{"formula": "Ti2CrMoAl12", "sg": "P4/mmm", "case": "+1.5% uniaxial strain along [100]", "xc": "DFT (PBEsol)", "lattice constant c [Å]": 16.69, "density [g/cm³]": 3.900, "mean distance to the nearest neighbour [Å]": 2.690, "shortest distance from Mo to its first shell of neighbours [Å]": 2.690, "longest distance from Mo to its first shell of neighbours [Å]": 2.864, "mean transverse strain [%]": -0.422}
{"formula": "Sr2TiVO6", "sg": "P4/mmm", "case": "(100) plane strained biaxially by +0.8%", "xc": "DFT (PBE)", "lattice constant c [Å]": 3.929, "density [g/cm³]": 5.096, "mean distance to the nearest neighbour [Å]": 2.108, "shortest distance from Sr to its first shell of neighbours [Å]": 2.752, "longest distance from Sr to its first shell of neighbours [Å]": 2.788, "strain normal to the (100) plane [%]": -0.491}
{"formula": "Re2Se3Te", "sg": "P-3m1", "xc": "PBE+D3(BJ)", "remark": "doubtful", "lattice constant c [Å]": 26.03}
{"formula": "ordered Sn0.5Si0.5O2", "sg": "Imm2", "xc": "DFT (PBEsol)", "remark": "doubtful", "lattice constant c [Å]": 9.722}
{"formula": "SrFeCO2", "sg": "P4/mmm", "case": "opposite spins on successive (100) layers", "xc": "DFT (PBE)", "lattice constant c [Å]": 4.028, "density [g/cm³]": 5.232, "mean distance to the nearest neighbour [Å]": 2.079}
{"formula": "sodium niobate (NaNbO3)", "sg": "R3m", "case": "(11-20) plane strained biaxially by +1.2%", "xc": "DFT (PBE)", "lattice constant c [Å]": 7.055, "density [g/cm³]": 4.199, "mean distance to the nearest neighbour [Å]": 2.016, "shortest distance from Na to its first shell of neighbours [Å]": 2.533, "longest distance from Na to its first shell of neighbours [Å]": 2.587, "strain normal to the (11-20) plane [%]": -0.931, "experiment": "unstrained NaNbO3 (lueshite, Pbcm): density 4.44 g/cm³"}
{"formula": "KSc2CuO4", "sg": "C2/m", "case": "at 4 GPa", "xc": "DFT (PBEsol)", "remark": "doubtful", "lattice constant c [Å]": 5.426, "longest distance from Sc to its first shell of neighbours [Å]": 2.164}
{"formula": "Ba2Zn3As2O2", "sg": "I4/mmm", "xc": "DFT (PBEsol)", "remark": "doubtful", "lattice constant c [Å]": 19.47, "mean distance from the Ba site to its 4 nearest neighbours [Å]": 2.704, "experiment": "c = 19.713 Å"}
{"formula": "MnFe2Si", "sg": "R-3m", "case": "-3% biaxial strain in the (11-20) plane", "xc": "DFT (PBE)", "remark": "doubtful", "lattice constant c [Å]": 9.406, "density [g/cm³]": 7.715, "mean distance to the nearest neighbour [Å]": 2.334, "shortest distance from Fe to its first shell of neighbours [Å]": 2.334, "longest distance from Fe to its first shell of neighbours [Å]": 2.807, "strain normal to the (11-20) plane [%]": 1.990}
{"formula": "SiGe", "sg": "P3m1", "case": "+1% biaxial strain in the (10-10) plane", "xc": "DFT (PBEsol)", "lattice constant c [Å]": 9.713, "density [g/cm³]": 3.840, "mean distance to the nearest neighbour [Å]": 2.400, "shortest distance from Si to its first shell of neighbours [Å]": 2.371, "longest distance from Si to its first shell of neighbours [Å]": 2.425, "strain normal to the (10-10) plane [%]": -0.512}
{"formula": "ordered CuIn0.25Ga0.75O2", "sg": "P-3m1", "case": "(10-10) plane strained biaxially by -2%", "xc": "DFT (PBEsol)", "lattice constant c [Å]": 22.55, "density [g/cm³]": 6.446, "mean distance to the nearest neighbour [Å]": 1.862, "shortest distance from O to its first shell of neighbours [Å]": 1.807, "longest distance from O to its first shell of neighbours [Å]": 2.041, "strain normal to the (10-10) plane [%]": 2.019}
{"formula": "ordered Ba0.5Ca0.5Hf0.5Zr0.5O3", "sg": "I-4", "case": "(100) plane strained biaxially by -0.5%", "xc": "r2SCAN meta-GGA", "lattice constant c [Å]": 8.302, "density [g/cm³]": 6.574, "mean distance to the nearest neighbour [Å]": 2.181, "shortest distance from Hf to its first shell of neighbours [Å]": 2.064, "longest distance from Hf to its first shell of neighbours [Å]": 2.078, "strain normal to the (100) plane [%]": 0.373}
{"formula": "Li3Ag3Sn2", "sg": "R3m", "case": "-0.5% uniaxial strain along [1-100]", "xc": "r2SCAN meta-GGA", "lattice constant c [Å]": 22.78, "density [g/cm³]": 6.789, "mean distance to the nearest neighbour [Å]": 2.818, "shortest distance from Sn to its first shell of neighbours [Å]": 2.798, "longest distance from Sn to its first shell of neighbours [Å]": 3.334, "mean transverse strain [%]": 0.289}
{"formula": "LaBi2FeO6", "sg": "R3", "xc": "DFT (PBEsol)", "remark": "doubtful", "lattice constant c [Å]": 14.57}
{"formula": "In2SbBi", "sg": "P4mm", "case": "+1.5% [100] uniaxial strain", "xc": "PBE+D3(BJ)", "lattice constant c [Å]": 4.774, "density [g/cm³]": 8.170, "mean distance to the nearest neighbour [Å]": 3.054, "shortest distance from Sb to its first shell of neighbours [Å]": 3.037, "longest distance from Sb to its first shell of neighbours [Å]": 3.049, "mean transverse strain [%]": -0.550}
{"formula": "Sr2TiNbO6", "sg": "P4/mmm", "case": "-1.5% [100] uniaxial strain", "xc": "DFT (PBEsol)", "lattice constant c [Å]": 7.948, "density [g/cm³]": 5.558, "mean distance to the nearest neighbour [Å]": 2.112, "shortest distance from Ti to its first shell of neighbours [Å]": 1.950, "longest distance from Ti to its first shell of neighbours [Å]": 1.986, "mean transverse strain [%]": 0.318}